DFT results

formula & space group & system & measured & method & remark & result \\
\hline
defect chalcopyrite ZnGa$_{2}$S$_{4}$ & - & temperature: 300 & - & Boltzmann equation in the hybrid HSE06 & - & orientation-averaged phonon thermal conductivity at 300 K calculated with the HSE06 hybrid functional 15.7 W m⁻¹ K⁻¹; lowest principal lattice thermal conductivity (LTC) at 300 K from an HSE06 phonon BTE calculation 13.90 W m⁻¹ K⁻¹; max/min LTC anisotropy at 300 K (DFT-HSE06 + BTE) 1.39; average phonon linewidth as a percentage of frequency at 300 K from a BTE calculation at the HSE06 level 0.87 %; coherence (tunnelling) conductivity normalised to total κ$_{L}$ at 300 K (HSE06 + BTE) 0.43 % \\
ScMn$_{3}$Co$_{8}$Si$_{4}$ & Pm$\bar{3}$m, No. 221 & - & - & DFT (r2SCAN) & - & enthalpy of formation -0.5 eV/atom \\
CmScRh2 & P4/mmm & - & - & DFT (r2SCAN) & - & bulk modulus B$_{0}$ 129 GPa \\
KMoO$_{2}$F & P3$_{1}$21, No. 152 & - & - & r2SCAN+rVV10 & - & atomic volume 13 A^3/atom \\
zircon-type TaBO$_{4}$ & - & - & - & DFT (r2SCAN) & - & absolute Raman efficiency of the dominant line at wavenumbers greater than 50 cm⁻¹ 228.8 10⁻⁹ per cm and steradian; Raman efficiency summed over all non-longitudinal modes above 50 cm⁻¹ 673.4 10⁻⁹ per cm and steradian; area of the most intense Raman band as a percentage of the total spectral area 34 %; frequency of the highest optical mode at q = 0 neglecting LO–TO splitting 1004 cm-1 \\
Ba$_{2}$MgIrO$_{6}$ & Fm$\bar{3}$m, No. 225 & (221) surface plane & - & DFT (r2SCAN) & - & E$_{surf}$ 1.2 J/m² \\
Fe2P-type Mn2P & P-62m & - & ordered moment 0.84 μB (for Mn, the largest, on two thirds of the pyramidal Mn, by neutron diffraction, on a polycrystal) & DFT (r2SCAN) & the magnetic order is undecided & largest atom-resolved magnetic moment 3.47 μB; saturation magnetisation μ_0M_s 1.29 T; magnitude of the spin polarisation of the Fermi-level density of states 33 %; FM stabilisation energy against the most favourable competing order -26 meV per magnetic atom \\
CdBe$_{5}$Se$_{6}$ & P$\bar{4}$m2, No. 115 & - & - & hybrid DFT (HSE06) & - & theoretical electronic band gap 3.2 eV \\
La$_{2}$MoO$_{6}$ & I$\bar{4}$2m, No. 121 & (103) surface plane & - & DFT (r2SCAN) & - & E$_{surf}$ 0.6 J/m² \\
KNaV$_{2}$Mo$_{2}$O$_{12}$ & P1, No. 1 & - & - & r2SCAN+rVV10 & - & rigidity modulus 31 GPa; E 80 GPa \\
Tl$_{2}$V$_{3}$O$_{7}$ & C2/m, No. 12 & - & - & r2SCAN+U & - & density 5.01 g/cm³; signed distance to the hull of all other phases (positive above) 18 meV per atom \\
PdGeSe & P2$_{1}$3, No. 198 & - & - & r2SCAN+rVV10 & - & density 7.70 g/cm³; signed distance to the hull of all other phases (positive above) 28 meV per atom; atomization energy per atom 4.15 eV/atom \\
BaSbTe$_{3}$ & P2$_{1}$/c, No. 14 & (11$\bar{2}$) surface plane & - & DFT (r2SCAN) & perhaps lowered by a distortion & E$_{surf}$ 0.2 J/m² \\
delafossite CuAlO2 & R-3m & - & linear thermal expansion coefficient 4.1 10⁻⁶/K (delafossite, along c) & r2SCAN, quasi-harmonic to first order & - & average linear CTE at 300 K (r2SCAN) 6.4 ppm/°C; mean α$_{L}$ (r²SCAN, 300–1000 K) 8.4 ppm/°C; average Grüneisen parameter at 300 K (r2SCAN) 1.16; thermal pressure coefficient αK_T at 300 K calculated with r²SCAN 3.40 MPa/K \\
MgMnB4 & Pbam & - & - & hybrid DFT (HSE06) & - & atomic volume 9 A^3/atom \\
Cs2PbGe & I41cd & (112) surface & - & DFT (r2SCAN) & - & E$_{surf}$ 0.2 J/m² \\